{"formula": "W3Mo3Al2C4", "sg": "P3m1", "xc": "MS1", "theoretical band gap [eV]": 0.00}
{"formula": "Ag2PbCdCl6", "sg": "R3", "xc": "r2SCAN", "volume [Å³/atom]": 26.0}
{"formula": "Zn2STe", "sg": "P3m1", "case": "+3% axial strain in the [0001] direction", "xc": "r2SCAN", "energy relative to the unstrained cell [meV/atom]": 6.795, "uniaxial stress, positive in tension [GPa]": 3.150}
{"formula": "ZnS", "sg": "P6222", "xc": "PBEsol on HSE06 bands with spin–orbit coupling", "electron mobility at 300 K (mean over directions) [cm²/(V s)]": 412.7, "electron mobility at 300 K (in the basal plane) [cm²/(V s)]": 390.7, "electron mobility at 300 K (along c) [cm²/(V s)]": 456.8, "hole mobility at 300 K (mean over directions) [cm²/(V s)]": 63.36, "hole mobility at 300 K (in the basal plane) [cm²/(V s)]": 58.18, "hole mobility at 300 K (along c) [cm²/(V s)]": 73.72, "expt.": "ZnS (phase not stated): electron mobility 0.0165 m²/(V s) (300 K, pure), hole mobility 10 cm²/(V s) (300 K, high-purity), hole mobility 10 cm²/(V s) (single crystal, 300 K), hole mobility 10 cm²/(V s) (300 K, high purity); ZnS (wurtzite, P63mc): electron mobility 165 cm²/(V s) (along c, drift mobility); ZnS (α, wurtzite, P63mc): electron mobility 165 cm²/(V s) (in the basal plane)"}
{"formula": "BaPbTe2", "sg": "R3m", "xc": "MGGAC", "electron effective mass [m_e]": 0.31}
{"formula": "NbNi4Ga", "sg": "C2/m", "case": "-1% (010) biaxial strain", "xc": "LDA", "density of states within about 0.2 eV of the Fermi level [states/eV per atom]": 0.632}
{"formula": "MgYAlSn2", "sg": "P3m1", "case": "on the lattice of MgYAlGe2", "xc": "PET-OMat-S (machine-learned potential)", "lowest optical phonon at the zone centre (negative if imaginary) [cm⁻¹]": 98.73}
{"formula": "BaSbO3", "sg": "R-3", "case": "-1.5% (11-20) biaxial strain", "xc": "PBEsol", "lowest optical phonon at the zone centre (negative if imaginary) [cm⁻¹]": 50.05}
{"formula": "In2Ga2PAs3", "sg": "R3m", "xc": "PET-OMat-S (machine-learned potential)", "mean lattice thermal conductivity at 300 K [W/(m K)]": 12.95, "lattice thermal conductivity across the c axis at 300 K [W/(m K)]": 13.80, "mean lattice thermal conductivity at 300 K with a single isotope of each element [W/(m K)]": 13.02}
{"formula": "MgSc2SiN4", "sg": "I-42m", "xc": "RS-DDH", "theoretical band gap [eV]": 3.95}
{"formula": "V4I5Br3", "sg": "Cm", "xc": "r²SCAN+D3(BJ)", "remark": "not the ground state", "highest zone-centre vibration of the computed cell [cm⁻¹]": 233.8, "largest spin moment on one atom [μB]": 2.738, "energy of mixing from VI2 and VBr2 in the P-3m1 structure [meV/atom]": 12.98}
{"formula": "Sr2SCl2", "sg": "R-3m", "xc": "RPA@r²SCAN", "formation energy [eV/atom]": -2.68}
{"formula": "YInSe3", "sg": "R3c", "xc": "PBEsol", "volume [Å³/atom]": 26.9}
{"formula": "CaZrO3", "sg": "R-3", "xc": "r2SCAN", "formation energy [eV/atom]": -3.58, "expt.": "CaZrO3 (Pnma): formation enthalpy -1776 kJ/mol (powder, 298.15 K, hydrofluoric acid solution calorimetry)"}
{"formula": "In3Al2N4As", "sg": "R3m", "case": "-1% (10-10) biaxial strain", "xc": "r2SCAN", "density of states within about 0.2 eV of the Fermi level [states/eV per atom]": 0.049, "energy relative to the unstrained cell [meV/atom]": 2.258, "mean in-plane stress, positive in tension [GPa]": -2.286}
{"formula": "Cu3As", "sg": "Pm-3m", "xc": "WC", "volume [Å³/atom]": 23.2, "expt.": "Cu3As (P-3c1): volume 13.48 Å³/atom (diffraction)"}
{"formula": "Cu2HfP2", "sg": "P-3m1", "xc": "HSE12s", "theoretical band gap [eV]": 0.00}
{"formula": "Mg2YSi2", "sg": "P4/mmm", "case": "-0.8% (001) biaxial strain", "xc": "mBEEF", "volume [Å³/atom]": 19.6}
{"formula": "ZrCoNiSi2", "sg": "I-4m2", "case": "+1% axial strain in the [001] direction", "xc": "PBEsol", "remark": "without LO-TO splitting", "highest zone-center phonon [cm-1]": 495}
{"formula": "Zr3WIn2C2", "sg": "P3m1", "xc": "LDA (VWN)", "density of states within about 0.2 eV of the Fermi level [states/eV per atom]": 0.359}
{"formula": "In3GaSe2S2", "sg": "R3m", "case": "under 6 GPa pressure", "xc": "r²SCAN+D3(BJ)", "volume [Å³/atom]": 23.4}
{"formula": "FePd7", "sg": "Fm-3m", "xc": "HSE06", "volume [Å³/atom]": 14.7}
{"formula": "AlPSiS", "sg": "P3m1", "xc": "vdW-DF3-opt1", "lowest optical phonon at the zone centre (negative if imaginary) [cm⁻¹]": 91.39}
{"formula": "Sr2Fe2OS2F2", "sg": "I4/mmm", "xc": "r2SCAN", "volume [Å³/atom]": 16.2, "expt.": "volume 16.32 Å³/atom (293 K, diffraction)"}
{"formula": "BeGeN2", "sg": "I-42d", "xc": "LC-ωPBE+SOC", "theoretical smallest direct gap [eV]": 9.736, "expt.": "BeGeN2 (Pmc21): band gap 4.9 eV (powder, diffuse reflectance)"}
{"formula": "VClBr3", "sg": "Pmn21", "case": "under 2 GPa pressure", "xc": "r²SCAN+rVV10", "largest spin moment on one atom [μB]": 0.976}
{"formula": "LiScAuAl", "sg": "F-43m", "xc": "PET-MAD-S 1.6 (machine-learned potential)", "lowest optical phonon at the zone centre (negative if imaginary) [cm⁻¹]": 167.6}
{"formula": "InAl5As3P3", "sg": "P3m1", "case": "-3% (0001) biaxial strain", "xc": "GFN1-xTB (tight binding)", "energy relative to the unstrained cell [meV/atom]": 17.33, "mean in-plane stress, positive in tension [GPa]": -4.315}
{"formula": "Li3PO4", "sg": "I-42m", "xc": "GAM", "bulk modulus [GPa]": 70}
{"formula": "bct In", "case": "+2% strain along [001], no Poisson relaxation", "xc": "r2SCAN", "density of states within about 0.2 eV of the Fermi level [states/eV per atom]": 0.408, "mean Fermi velocity [10⁵ m/s]": 16.15, "Drude plasma energy (mean over directions) [eV]": 10.50, "Drude plasma energy (in the basal plane) [eV]": 10.36, "Drude plasma energy (along c) [eV]": 10.76, "resistivity times mean free path, ρλ (mean over directions) [10⁻¹⁶ Ω m²]": 7.539, "expt.": "unstrained In (I4/mmm): plasma energy 10.9 eV (unrestricted Drude plus two-Lorentz fit)"}
{"formula": "ZrV3C4", "sg": "Pm-3m", "xc": "PBEsol", "Poisson's ratio (Hill average)": 0.221, "longitudinal speed of sound in a polycrystal [km/s]": 9.386, "transverse speed of sound in a polycrystal [km/s]": 5.616, "elastic Debye temperature [K]": 865.1}
{"formula": "MoIrPt8", "sg": "P4/m", "xc": "HSE06", "volume [Å³/atom]": 14.9}